With DFT-LDA, we obtain for h-BN (P63/mmc) (at 4 GPa) an average volume per atom of 7.9 Å^3/atom. When BN (P63/mmc) at ambient pressure is measured, the volume is 9.04 Å³/atom (diffraction).

Calculations on W₃MoTa₆ (Amm2) with PET-MAD-S 1.6 (machine-learned potential) yield an average volume per atom of 17.1 Å^3/atom.